DFT (LDA) run on hafnium ditelluride (P-3m1) finished: volume = 27.6 Å³/atom
DFT (PBEsol) run on ZnBi2SnO6 (R3) finished: volume = 13.4 Å³/atom
DFT (PBE) run on zinc-blende GaN (F-43m), at 4.5 GPa finished: volume = 11.5 Å³/atom; vs experiment: GaN (P63mc) at ambient pressure: volume 11.52 Å³/atom (diffraction)
rev-vdW-DF2 run on MnCo3 (Pm-3m) finished: volume = 10.3 Å³/atom
DFT (PBE) run on In2AlP2Sb (Imm2) finished: volume = 27.5 Å³/atom
DFT (PBEsol) run on Au4CuAgSn6 (P3m1), uniaxial strain ε = +1% along [0001] finished: volume = 21.8 Å³/atom
PET-MAD-S 1.6 (machine-learned potential) run on TiSi (Cmmm), -1.6% uniaxial strain along [001] finished: volume = 14.5 Å³/atom
PET-OMat-S (machine-learned potential) run on Cs2MnCoI6 (P-3m1) finished: volume = 41.3 Å³/atom
PBE+D3(BJ) run on InNbP2I2 (P2/m), at 4.5 GPa finished: volume = 23.4 Å³/atom
DFT (r2SCAN) run on Ti2AgCu (P4mm), (001) biaxial strain, ε = +1.5% finished: volume = 15.7 Å³/atom
SevenNet-l3i5 (machine-learned potential) run on HfZrTiN3 (P3m1), uniaxial strain ε = +0.5% along [0001] finished: volume = 11.3 Å³/atom
DFT (PBE) run on W3H8 (Cmmm) finished: volume = 8.3 Å³/atom
PET-MAD-S 1.6 (machine-learned potential) run on PdCuSn8 (C222) finished: volume = 24.1 Å³/atom
DFT (LDA) run on Si5C3Ge2 (Imm2) finished: volume = 14.2 Å³/atom
MACE-MPA-0 (machine-learned potential) run on GaInN2 (P3m1) finished: volume = 13.8 Å³/atom
SevenNet-l3i5 (machine-learned potential) run on PbFe2TiO6 (R3), (0001) biaxial strain, ε = +0.5% finished: volume = 12.1 Å³/atom